DFT results

(111)-oriented antifluorite Mg₂Sn surface, 11.7 Å thick layer
functional: r²SCAN
surface energy σ: 0.51 J/m^2

tungsten nitride (WN) [P6₃/mmc, hexagonal], In_W defect (site 2 of 2), site fraction 1/16
functional: r²SCAN
remark: doubtful: it includes the strain energy of another functional's geometry
substitution energy: 1.99 eV

(0001)-oriented C40 TaGe₂ surface, 11.2 Å thick layer
functional: BLYP
remark: doubtful: it includes the strain energy of another functional's geometry
surface energy σ: 0.97 J/m^2

titanium tin oxide (Ti₂SnO₆) [C222, orthorhombic]
functional: r²SCAN
atomic volume: 20.9 Å³ per atom

ordered BaHf₀.₅Zr₀.₅O₃ [P4/mmm, tetragonal], Liᵢ× defect, 30-atom simulation cell, with respect to the elemental phases
functional: PBEsol
energy of formation: 1.71 eV

CrPI [R3m], sheet, 2 layers
functional: rev-vdW-DF2
remark: doubtful
workfunction: 4.60 eV

zirconium molybdenum nitride (ZrMoN₂) [P-6m2, hexagonal], (11-20) slab, 6.0 Å thick layer
functional: PBEsol
average nearest-neighbor distance: 2.062 angstrom
extent of the slab's atomic coordinates along the surface normal: 4.594 angstrom
min. internuclear distance: 1.988 angstrom

MnFePdNi intermetallic [P4mm, tetragonal], (110) slab, 7.6 Å thick layer
functional: r²SCAN
magnetic moment: 2.04 μB per atom

ordered Hf₀.₅Zr₀.₅S₂ [P2/m, monoclinic], two-dimensional crystal, 2 layers thick
functional: LDA
cleaving energy: 0.30 J/m^2

Pt₃AuBi₂Sn₂ intermetallic [P3m1, trigonal]
functional: PBE
remark: doubtful: the cell and its end members may not have kept one structure
alloy formation enthalpy from the P-6m2 parent compounds Pt₂BiSn and Au₂BiSn: 5.356 meV/atom

sodium indium oxide (NaInO₂) [R-3m, rhombohedral], Vac_O× defect, 28-atom simulation cell
functional: PBEsol
calculated maximum gap around the Fermi energy: 1.485 eV
calculated ε(lowest unoccupied) − ε(highest occupied): 1.485 eV
experiment: undoped NaInO2 (rhombohedral delafossite, R-3m): band gap 3.9 eV (powder, diffuse reflectance spectroscopy)

V2ZnAl [P4/mmm], (110) surface, 3.7 Å film
functional: PBEsol
average nearest-neighbor distance: 2.512 angstrom
extent of the slab's atomic coordinates along the surface normal: 2.053 angstrom
min. internuclear distance: 2.433 angstrom

ordered Ge₂PBr₀.₅Cl₀.₅, two-dimensional crystal
functional: PW91
remark: doubtful
electron affinity χ: 4.20 eV

stishovite (SiO2) [P42/mnm], (100) surface, 16.9 Å film
functional: PBE
average nearest-neighbor distance: 1.760 angstrom
extent of the slab's atomic coordinates along the surface normal: 16.63 angstrom
min. internuclear distance: 1.700 angstrom

(111)-oriented fluorite-type PtAl₂ surface [Fm-3m, cubic], 13.6 Å thick layer
functional: PBEsol
workfunction: 4.23 eV

magnesium telluride (MgTe₃) [P-42₁m, tetragonal], (100) slab, 7.8 Å thick layer
functional: PBEsol
remark: doubtful: the cells may differ in a second way, such as a distortion that only some of them made, so their differences needn't come from the stated change
electron affinity χ: 4.61 eV

ordered Sn₀.₇₅Si₀.₂₅O₂ [Immm, orthorhombic]
functional: rigid-ion Morse (force field)
atomic volume: 11.1 Å³ per atom

bütschliite K₂CaC₂O₆, Al_C defect, 12.5% Al substitution
functional: r²SCAN
unit-cell parameter a: 5.486 angstrom
unit-cell edge length c: 17.95 angstrom
average of the 3 shortest interatomic distances from the doping site: 1.677 angstrom
atomic volume change ΔΩ/Ω_0: 3.270 %

CoAl2 [P-3m1], (10-10) surface, 9.5 Å film
functional: PBE
calculated band gap E_g: 0.00 eV

AlPO4 [P21], (001) surface, 9.0 Å film
functional: PBE+D3(BJ)
E_vac − E_VBM: 8.06 eV

zinc gallium sulfide (ZnGa₂S₄) [R-3m, rhombohedral], two-dimensional crystal, 2 layers thick
functional: revPBE+D3(BJ)
conduction-band effective mass: 0.19 m₀

(010)-oriented ordered Sn₀.₅Si₀.₅O₂ surface [Cmmm, orthorhombic], 9.7 Å thick layer
functional: PBEsol
E_vac − E_VBM: 7.04 eV

tantalum molybdenum sulfide (TaMoS₄) [P-6m2, hexagonal], Cr_Mo defect, +1% biaxial strain in the (0001) plane, 1/4 doping
functional: PBE+D3(BJ)
remark: doubtful
substitution energy: 1.00 eV

β-Si3N4 [P63/m], (0001) surface, 7.3 Å film
functional: PBEsol
average nearest-neighbor distance: 1.680 angstrom
extent of the slab's atomic coordinates along the surface normal: 6.392 angstrom
min. internuclear distance: 1.607 angstrom

ZrTiNO [R3m, rhombohedral]
functional: PBEsol
DOS near E_F (about ±0.4 eV): 0.411 states/eV per atom

Ni₃Fe intermetallic [I4/mmm, tetragonal], (100) slab, 7.0 Å thick layer
functional: LDA
magnetic moment: 1.16 μB per atom

ordered Mg₀.₅Zn₀.₅O [P3m1, trigonal], Ga_Zn defect (site 1 of 2), site fraction 1/8
functional: PBE
unit-cell parameter a: 3.301 angstrom
unit-cell edge length c: 10.50 angstrom
average of the 4 shortest interatomic distances from the doping site: 1.920 angstrom
atomic volume change ΔΩ/Ω_0: 0.835 %

RuCoAl₂ intermetallic [Fm-3m, cubic], Cu_Ru defect, site fraction 1/8
functional: PBE
remark: doubtful
substitution energy: 0.58 eV

strontium nickel arsenide (SrNi₂As₂) [I4/mmm, tetragonal], Asᵢ× defect, (001) biaxial strain ε = +1.2% (indexed on the ordered crystal's axes), 25 atoms per cell, elemental reference states
functional: WC
remark: doubtful: it includes the strain energy of another functional's geometry
energy of formation: 2.05 eV

PdAg₃ intermetallic [P-6m2, hexagonal], (11-20) slab, 7.0 Å thick layer
functional: r²SCAN
calculated band gap E_g: 0.00 eV

AuPb2Sn2 [Aea2], (100) surface, 10.4 Å film
functional: PBE
workfunction: 4.02 eV

ordered Sn₀.₁₂₅Si₀.₈₇₅C [R3m, rhombohedral], N_C defect (site 7 of 8), 12.5% N substitution
functional: PBEsol
calculated maximum gap around the Fermi energy: 0.594 eV
calculated ε(lowest unoccupied) − ε(highest occupied): 0.000 eV